Simulation summary

Cu1 In3 K2 Se6 (space group C2/c) was studied in RPBE (remark: it relaxed far from the starting structure), where its unit cell dimension a equals 11.887 Å, its b lattice parameter equals 11.925 Å, its c-axis lattice parameter equals 22.272 Å and its interaxial angle β equals 97.81 °.
Within LAK, Co3Al2Si3O12 (space group Ia-3d) is found to have an average volume per atom of 9.5 Å^3/atom. Experimentally, it has a volume of 9.41 Å³/atom (diffraction).
potassium trihydrogen selenite (space group Pbcn) was studied in BEEF-vdW, where its unit cell dimension a equals 16.594 Å, its b lattice parameter equals 6.585 Å and its c-axis lattice parameter equals 6.640 Å.
Within HSE06 with spin-orbit coupling, Cs2 Hg1 Se8 Sn3 (space group P212121) (on the r2SCAN+rVV10 structure) is found to have a calculated band gap Eg of 1.79 eV. As measured, it has a band gap of 1.96 eV (orthorhombic).
Within MS2, Ag7 P3 Pb1 S12 (space group P21/c) is found to have an average volume per atom of 21.5 Å^3/atom. When it is measured, the volume is 21.37 Å³/atom (293 K, diffraction).
Within vdW-DF2, InF3 (space group R-3c) is found to have an average volume per atom of 15.5 Å^3/atom. Measurements on it find a volume of 15.19 Å³/atom (diffraction).
Within r2SCAN0, YCu (space group Pm-3m) is found to have a unit cell dimension a of 3.480 Å. As measured, it has a = 3.476 Å.
LaNiO2 (space group P4/mmm) was studied in PBEsol, where its compression modulus equals 166 GPa.
perovskite terbium scandate was studied in RPBE, where its unit cell dimension a equals 5.792 Å, its b lattice parameter equals 8.092 Å and its c-axis lattice parameter equals 5.514 Å. When it is measured, a = 5.73, b = 7.916, c = 5.464 Å (orthorhombic perovskite, Pnma setting, powder X-ray diffraction, on the paper's own axes).
Within r²SCAN, gold(I) iodide (space group P42/ncm) is found to have an average volume per atom of 34.3 Å^3/atom. When it is measured, the volume is 32.48 Å³/atom (diffraction).
A15 Nb3Pb (space group Pm-3n) was studied in revTPSS, where its net magnetic moment μ equals 0.00 μ_B/atom.
Within PBE0, francisite (BiCu3O2(SeO3)2Cl) is found to have a calculated minimum vertical gap between the valence and conduction bands of 4.08 eV.